Calculated properties

At the SevenNet-0 (machine-learned potential) level, YRuPO in P4/nmm, No. 129 (under biaxial strain of +0.5% in the (001) plane) shows a volume per atom of 15.8 Å³/atom.

According to DFT-PBEsol, FeB in Cmcm, No. 63 (+1% axial strain in the [010] direction) has a density of states within about 0.2 eV of the Fermi energy of 0.812 states/eV per atom, an average electron speed at the Fermi level of 2.530 10⁵ m/s, a spin polarisation of the electronic states near the Fermi level of -51.65 %, a largest on-site spin moment of 1.214 Bohr magnetons, a magnetocrystalline anisotropy K per atom (K > 0 for an easy axis) of 0.028 meV atom⁻¹ and a magnetocrystalline anisotropy energy density (positive for an easy axis) of 0.586 MJ/m³. Experiment gives unstrained FeB (Pnma) an ordered moment of 1.1 μB (for Fe, 4 K, magnetisation) and a magnetic anisotropy constant of 0.4 MJ/m³ (an effective constant for the orthorhombic crystal, at room temperature).

According to MGGAC, ordered In₀.₈Al₀.₂P₀.₈Sb₀.₂ in Imm2, No. 44 (pressurized to 4 GPa) (remark: doubtful) has an orientationally averaged effective hole mass (harmonic average) of 0.305 m0.

According to HSE06@PBE, ZnN₂O₆ in Pa-3, No. 205 (-1.6% axial strain in the [110] direction) has a calculated lowest direct bandgap of 5.556 eV.

According to DFT-r2SCAN, ZrTaFe7 in Cm has a calculated bandgap of 0.00 eV.

According to DFT (LDA), orthorhombic perovskite SrSnO₃ in Pnma, No. 62 (under +1.8% shear between [001] and [010]) has an average electron effective mass of 0.39 m0.

At the DFT (LDA) level, PtTaF₆ in C2/m, No. 12 (remark: doubtful: it includes the strain energy of another functional's geometry) shows a formation energy per atom of -2.39 eV/atom.

At the PET-OMat-S (machine-learned potential) level, Pt₇AlGe₂ in I4/mmm, No. 139 shows a modulus of rigidity (Hill average) of 58.48 GPa, an E_VRH of 158.9 GPa, a second-order elastic constant C11 of 247.8 GPa, a second-order elastic constant C12 of 168.9 GPa, a second-order elastic constant C13 of 157.3 GPa and a second-order elastic constant C33 of 223.3 GPa.

According to r2SCAN+rVV10, ZrPt3Se5Te3 in P3m1 (+2.25% shear strain between [11-20] and [1-100]) has a calculated bandgap of 0.00 eV.

According to DFT (LDA), RuPtAg₂Al₄ in P4mm, No. 99 has a density of states within about 0.2 eV of the Fermi energy of 0.223 states/eV per atom.

At the rSCAN level, SrO in Pm-3m, No. 221 shows an average electron effective mass of 0.51 m0. When SrO (Fm-3m) is measured, the electron mass is 0.77 m_e (polaron, Hall mobility).

According to TASK, bcc Ar in Im-3m, No. 229 has an average electron effective mass of 0.61 m0. In the lab, Ar (solid, Fm-3m) shows an electron mass of 0.5 m_e (from Wannier series of Xe impurity, impurity exciton spectra).